Calculated properties

According to r²SCAN, SnZrSrBaO$_{6}$ (F$\bar{4}$3m) has an energy of formation of -3.0 eV/atom.
At the r²SCAN level, the ZnAgMg$_{4}$ (110) surface (I422) shows a surface energy of 0.8 J/m2.
At the r²SCAN level, AlPt$_{2}$Cr$_{2}$Ge (P$\bar{6}$m2) shows an energy of formation of -0.6 eV/atom.
As measured, HgCr2O4 (Fd-3m) has an ordered moment of 1.74 μB (for Cr, assuming a single magnetic phase, at a low temperature, by neutron diffraction, on a polycrystal). According to r2SCAN+U, spinel mercury chromite has a largest atomic moment of 2.50 μB, a magnetisation of 0.85 T and a lead of parallel spins over the best other order of 3 meV per magnetic atom.
At the r2SCAN+rVV10 level, PtLaBa$_{2}$ (P4/nmm) (remark: the magnetic order is undecided) shows a net moment of 0.0 μB/atom.
At the r2SCAN+rVV10 level, SnNaRbTe$_{5}$ (I4/mcm) shows a volume of 33 Å³/atom.
According to r²SCAN, Nd$_{2}$LiS$_{3}$ (Immm) has a shear modulus of 39 GPa and a Young's modulus of 98 GPa.
At the r²SCAN level, NiTeO$_{4}$ (P2$_{1}$/c) shows a largest atomic moment of 1.64 μB, a magnetisation of 0.00 T and a lead of parallel spins over the best other order of -31 meV per magnetic atom.
At the r²SCAN level, the (11-24) surface of NaAuTe (P63/mmc) shows an ionization energy of 4.8 eV.
At the r²SCAN level, ZnSc4N3 (P63/mmc) shows a largest atomic moment of 0.04 μB, a magnetisation of 0.03 T and a size of the spin polarisation at Fermi level of 42 %.
According to r²SCAN, GeSiSe$_{3}$ (C2/m) has an electronic permittivity of 7.20.
At the r2SCAN, from the optical spectrum level, PdTe$_{5}$ (P$\bar{3}$m1) shows a plasma energy of the free electrons of 4.06 eV.
According to an independent-particle absorption spectrum (r2SCAN, shifted to HSE06's gap), MnBaPF (P4/nmm) (gap: HSE06, wavelength: 248, thickness: 500) has a calculated height of the onset of absorption above the band gap of 0.01 eV, a refractive index at 248 nm of 2.42 and a birefringence at 248 nm of 0.413.
At the AMSET without the carriers' screening of phonons (r2SCAN's bands fitted to HSE06's, with spin-orbit coupling) level, CdBiO$_{3}$ (R3) shows a share of polar phonons in the pure crystal's scattering of electrons at 900 K of 97 %, a ratio of the best axis's peak power factor with electrons at 900 K by AMSET to the worst axis's at that doping of 1.6, a peak power factor with electrons at 900 K by AMSET along the best axis of 5.4 μW/(cm K²), a conductivity with 10¹⁹ electrons per cm³ at 900 K by AMSET of 3 S/cm and a mobility with 10¹⁹ electrons per cm³ at 900 K by AMSET of 2 cm²/(V s).
At the AMSET without the carriers' screening of phonons (r2SCAN's bands fitted to HSE06's, with spin-orbit coupling) level, Cu2Al2TeS3 (C2) shows a share of polar phonons in the pure crystal's scattering of electrons at 900 K of 97 %, a ratio of the best axis's peak power factor with electrons at 900 K by AMSET to the worst axis's at that doping of 1.1, a peak power factor with electrons at 900 K by AMSET along the best axis of 11.7 μW/(cm K²), a conductivity with 10¹⁹ electrons per cm³ at 900 K by AMSET of 69 S/cm and a mobility with 10¹⁹ electrons per cm³ at 900 K by AMSET of 43 cm²/(V s).
At the r2SCAN, from the Fermi surface level, Pb$_{2}$MgLi$_{6}$ (P$\bar{3}$m1) shows a mean plasma frequency of 3.13 eV.